First-principles data

B3PW91 run on Sb2SnSe5 in P1, #1 finished: calculated band gap = 2.1 eV
HSE run on anti-CdCl2-type yttrium hypocarbide, +4.5% shear strain between [11-20] and [1-100] finished: calculated band gap = 0.0 eV [measured: unstrained Y2C (R-3m): band gap 0 eV (metallic, no gap)]
HSE run on AlInCaGe2 in P3m1, #156, on the lattice of SrInAlGe2 finished: calculated band gap = 0.0 eV
sX-LDA run on TlSbF6 in C2/m, +1% biaxial strain in the (001) plane finished: calculated band gap = 4.9 eV
HSEsol run on wurtzite zinc telluride in P63mc, #186 finished: calculated band gap = 2.1 eV [measured: ZnTe (P63mc): band gap 2.3 eV (nanostructure, micro-photoluminescence of single nanowires at room temperature)]
MS-PBEl run on TiGeO4 in I-4m2, #119, on the lattice of TiSnO4 finished: calculated band gap = 2.6 eV
r²SCAN+D3(BJ)+SOC run on TaWS2Se2 in P-6m2, #187 finished: calculated band gap = 0.0 eV
DD-r²SCANH run on hexagonal InGaO3 in P63/mmc, -2.25% uniaxial strain along [11-20] finished: calculated band gap = 4.4 eV [measured: unstrained InGaO3 (β-Ga2O3 type, C2/m): band gap 3.3 eV (approximate)]